orthorhombic HfTa2C2 (space group Immm) | DFT-PBEsol | elastic Debye temperature 447.2 K
monoclinic Tl2ZrCl4IBr (space group Cm) | DFT-r2SCAN | volume 32.2 Å³ per atom
Zn2TiGeO6 (space group R3) | rigid-ion Morse (force field) | shear modulus (Hill average) 113.8 GPa | Young's modulus (Hill average) 290.9 GPa | highest zone-centre vibration of the computed cell 853.9 cm⁻¹ | energy of mixing from ZnTiO3 and ZnGeO3 in the R3c structure 1.979 meV/atom | Poisson's ratio (Hill average) 0.279 | longitudinal speed of sound in a polycrystal 7.928 km/s
monoclinic SrPb5Se6 (space group C2/m) | DFT (LDA) (remark: doubtful: it includes the strain energy of another functional's geometry) | formation energy -0.76 eV per atom
Ga2NAs (space group P3m1), +1% biaxial strain in the (11-20) plane | DFT-r2SCAN | energy relative to the unstrained cell 1.478 meV/atom | mean in-plane stress, positive in tension 1.784 GPa
NiAs-type SnCu, +2.4% biaxial strain in the (10-10) plane, other dimensions held | PET-OMAD-S (machine-learned potential) | energy relative to the unstrained cell 11.67 meV/atom | mean in-plane stress, positive in tension 4.058 GPa
hexagonal TiHf4AlC2 (space group P-6m2) | DFT-HSE06 | bulk modulus 145 GPa
monoclinic PtTeF2 (space group P21/m) | GW (G0W0 from PBE) | calculated band gap 1.63 eV
orthorhombic perovskite LaYO3 | B3LYP | calculated band gap 6.64 eV
rhombohedral CrAlF6 (space group R-3) | DFT-PBEsol | net magnetic moment 0.38 μB per atom
tetragonal Li2GaBS4 (space group I-4) | SCAN+rVV10 (remark: doubtful: it includes the strain energy of another functional's geometry) | formation energy -1.10 eV per atom
monoclinic AsFCl2 (space group Cm) | rVV10 | formation energy -1.31 eV per atom
rhombohedral In3AlP4 (space group R3m), on the lattice of In3AlAs4 | DFT-HSE06 | calculated band gap 1.17 eV [observed: In3AlP4 (alloy, P63mc): band gap 2.05 eV (nanostructure, 300 K, cathodoluminescence)]
tetragonal TiZn2Si (space group P4/mmm) | MACE-MPA-0 (machine-learned potential) | elastic constant C44 73.96 GPa | Poisson's ratio (Hill average) 0.278 | longitudinal speed of sound in a polycrystal 6.023 km/s | transverse speed of sound in a polycrystal 3.339 km/s | elastic Debye temperature 455.8 K
tetragonal LiHg2BSe4 (space group I-4), +3% biaxial strain in the (001) plane | DFT-PBEsol | calculated band gap 0.57 eV
tetragonal SnCd4Se5 (space group I-4), +2% biaxial strain in the (001) plane | DFT-r2SCAN | volume 30.8 Å³ per atom
trigonal W4S3Se5 (space group P3m1) | r2SCAN+D3(BJ) | lattice constant a 3.247 Å | lattice constant c 25.66 Å | density 8.694 g/cm³ | mean distance to the nearest neighbour 2.468 Å
Al6P3AsSb2 (space group P3m1) | DFT-PBEsol (remark: without LO-TO splitting) | highest zone-center phonon frequency 442 cm⁻¹
monoclinic LuCuSnS3 (space group P21/m) | mTASK | hole mass (harmonic mean over directions) 0.601 m_e
tetragonal ZrGaCd2 (space group I4/mmm) | PET-OMAD-S (machine-learned potential) (remark: without LO-TO splitting) | highest zone-center phonon frequency 200 cm⁻¹
trigonal ZrSn2Se4Te2 (space group P3m1), +1.5% biaxial strain in the (0001) plane, other dimensions held | r2SCAN+D3(BJ) | density of states within about 0.2 eV of the Fermi level 0.101 states/eV per atom | energy relative to the unstrained cell 4.106 meV/atom | mean in-plane stress, positive in tension 1.562 GPa
MgHg3S3Se (space group R3m), on the lattice of CdHg3S3Se | DFT-PBEsol | mean distance to the nearest neighbour 2.544 Å | mean distance from the Mg site to its 4 nearest neighbours 2.505 Å
La3O4I (space group P4/mmm) | DFT-PBEsol | bulk modulus 58 GPa
orthorhombic YAlO3 (space group Pmc21) | DFT-PBEsol | calculated band gap 4.39 eV